| compound | space group | case | measured | method | remark | result |
|---|---|---|---|---|---|---|
| stannite-type Cu₂CoSnS₄ | - | Cr_Co, 1/4 substitution | - | r2SCAN+rVV10 | doubtful: it includes the strain energy of another functional's geometry | substitution energy 0.02 eV |
| cubic antiperovskite Ca₃NP | - | - | - | GGA-PBEsol | - | mh* (harmonic average over directions) 0.236 m0; G_VRH 56.72 GPa; VRH Young's modulus 133.1 GPa; C11 160.7 GPa; C12 21.60 GPa; C44 49.49 GPa |
| B2PN | - | sheet | - | r²SCAN | - | E_vac − E_CBM 2.96 eV |
| BaMn2As2 | I4/mmm | neutral As vacancy, 25-atom cell, from the pure elements | - | PET-OMat-S (machine-learned potential) | - | formation energy 2.96 eV |
| Li3PSeS3 | Cm | - | - | LDA | - | crystal density 2.477 g/cm3; average nearest-neighbour interatomic distance 2.186 angstrom; cell parameter a 7.855 angstrom; b 7.849 angstrom; lattice parameter c 6.266 angstrom; lattice parameter β (conventional cell) 128.0 ° |
| Ba₂HfZrO₆ | P4/mmm | Na_Ba, 1/6 substitution | - | r²SCAN | - | calculated largest gap near EF 3.992 eV; calculated E_gap (HOMO-LUMO) 0.000 eV |
| ordered PbS₀.₅Se₀.₅ | R3̄m | - | PbS0.5Se0.5 (alloy, Fm-3m): band gap 0.33 eV (300 K) | GGA-PBE | - | calculated largest gap near EF 0.459 eV; calculated E_gap (HOMO-LUMO) 0.459 eV |
| In | - | (110) thin film, thickness: approx. 15 Å | - | LDA | - | work function Φ 4.12 eV |
| Ru | - | - | - | GGA-PBE | - | near-Fermi-level density of states (DOS, window half-width ≈ 0.2 eV) 0.844 states/eV per atom |
| ordered Ga₀.₂Al₀.₈As | Cm | Vac_As⁰ (site 2 of 5), periodic cell with 30 atoms | - | GGA-PBEsol | doubtful: the moment doesn't fit the electron count, so bands are partly filled on this k-mesh | calculated largest gap near EF 0.549 eV; calculated E_gap (HOMO-LUMO) 0.000 eV |
| δ′-Ti₂N | - | Vac_N⁰, periodic cell with 30 atoms | - | GGA-PBE | - | mean radial shift ⟨Δr⟩ of the defect's first neighbours (negative if inward) 0.022 angstrom; maximum host-atom displacement 0.075 angstrom |
| AlB₂ | - | (101̄1) thin film, thickness: approx. 12 Å | - | GGA-PBEsol | - | cell parameter a 3.001 angstrom; b 8.333 angstrom; average nearest-neighbour interatomic distance 1.906 angstrom; vertical height h between the lowest and highest atoms 10.54 angstrom |
| hexagonal Na₃Bi (0001) | P6₃/mmc | t_film = 4.8 Å | - | GGA-PBEsol | - | E_vac − E_CBM 2.60 eV |
| hcp Pd | P6₃/mmc | Vac_Pd⁰, supercell size: 36 atoms, reference: pure elements | Pd (phase not stated): vacancy formation energy 1.85 eV (monovacancy enthalpy) | TPSS | doubtful: it includes the strain energy of another functional's geometry | formation energy 1.35 eV |
| Ti₂Ni₂In (100) | P4₂/mnm | t_film = 3.4 Å | - | PET-OMAD-S (machine-learned potential) | - | surface formation energy 2.02 J/m² |
| MgPb | C2/m | - | - | EAM (force field) | - | average volume per atom 25.9 Å3/atom |
| ordered Hf₀.₅Ti₀.₅N | P4/mmm | W_Hf, 25% W-doped | - | GGA-PBE | - | near-Fermi-level density of states (DOS, window half-width ≈ 0.4 eV) 0.367 states/eV per atom |
| KNaTaNbO₆ | Pmm2 | - | - | GGA-PBE | doubtful | mh* (harmonic average over directions) 1.670 m0 |
| Si₂CGe | Pmm2 | O_C, 1/8 substitution | - | TPSS | - | near-Fermi-level density of states (DOS, window half-width ≈ 0.4 eV) 0.088 states/eV per atom |
| Ga₂AlNAs₂ | I4̄m2 | - | - | r²SCAN | doubtful: it includes the strain energy of another functional's geometry | formation enthalpy -0.30 eV per atom |
| In2SeS | P3m1 | sheet, 1 layer | - | vdW-DF-C09 | - | mh* (harmonic average over directions) 3.625 m0 |
| BaSiN2 | P21/c | S substituting for N (4-fold site), 1 in 16 | - | MACE-MPA-0 (machine-learned potential) | - | substitution energy 0.57 eV |
| moncheite (PtTe₂) | - | (112̄0) facet, t_film = 10.1 Å | PtTe2 (layered 1T, P-3m1): band gap 0.5 eV (monolayer, scanning tunneling spectroscopy) | GGA-PBEsol | - | calculated bandgap energy 0.00 eV |
| Fe₂CoPd (110) | P4/mmm | t_film = 7.6 Å | - | GGA-PBE | doubtful | spin polarisation in the vicinity of the Fermi level -56.69 % |